| Crystal | Symmetry | Case | Theory | Remark | Calculated lowest direct bandgap [eV] | experiment |
|---|---|---|---|---|---|---|
| sodium lithium telluride NaLiTe | P4/nmm | (100) face, d_slab = 11.2 Å | WC | - | 1.906 | - |
| Cu₂GeO₃ | Cc | - | PBEsol | doubtful: the gap is so narrow that the bands may be crossed or inverted | 0.271 | - |
| LiLa2O3H | Immm | - | N12-SX | - | 4.117 | - |
| beryllium zinc sulfide BeZnS₂ | Pmc2₁ | (010) face, d_slab = 12.5 Å | HSEsol | - | 4.176 | - |
| cesium barium iodide Cs₂BaI₄ | C2/m | (001) face, d_slab = 9.3 Å | HSE06 | - | 4.431 | - |
| TiMnIrSn intermetallic | F4̄3m | - | PBEsol+SOC | - | 0.221 | - |
| Rb₂TeCl₂Br₄ | I4/m | - | HSE06 | - | 3.100 | - |
| MgZn2Se2Te | Cm | - | HSE06 | - | 2.411 | - |
| Cs₂RuO₂Cl₄ | I4/mmm | - | HISS+SOC | - | 4.026 | - |
| ruthenium diselenide(001) surface | Pa3̄ | d_slab = 6.0 Å | PBEsol | - | 0.470 | - |
| rubidium sodium arsenide RbNa₅As₂ | Immm | - | r2SCAN | - | 0.206 | - |
| Ga₃N₂P | Cmc2₁ | - | HSE06 | - | 2.902 | - |
| potassium lithium arsenide KLi₂As | Pmmn | (100) face, d_slab = 8.9 Å | HSE06 | - | 1.797 | - |
| arsenic | P3̄m1 | 2D sheet, 2 ML | PBEsol+D3(BJ) | - | 1.566 | bulk As (Cmce): band gap 0.29 eV (quoted from a scanning tunnelling study) |
| Pb₂HgO₂Cl₂ | C2/m | 2D sheet, 2 ML | HSE06 | - | 3.531 | - |
| KAu₃Sn₃ intermetallic | Pmmn | (100) face, d_slab = 4.7 Å | PBEsol | doubtful: the gap is so narrow that the bands may be crossed or inverted | 0.083 | - |
| Cd2Hg2SSe3 | P3m1 | - | HSE06 | - | 0.602 | - |
| SrCaHgAs2 | Cmc21 | (100) surface, 8.7 Å film | HSE06 | - | 1.036 | - |
| Rb₃OI | P6₃/mmc | - | r2SCAN+D4 | - | 1.387 | - |
| Ba₂Zn₂O₂SeTe(112̄0) surface | P3m1 | d_slab = 10.5 Å | HSE06 | - | 2.836 | - |
| beryllium copper gallium selenide BeCuGaSe₃ | Cm | (010) face, d_slab = 3.8 Å | PBEsol | - | 1.516 | - |
| Cd₃Zn₂S₂Se₃(112̄0) surface | R3m | d_slab = 4.1 Å | HSE06 | - | 3.114 | - |
| perovskite YGaO₃(100) surface | Pnma | d_slab = 5.5 Å | HSE06 | - | 4.174 | - |
| gold aluminum sulfide AuAlS₂ | R3̄m | (112̄0) face, d_slab = 12.3 Å | PBEsol | - | 1.740 | - |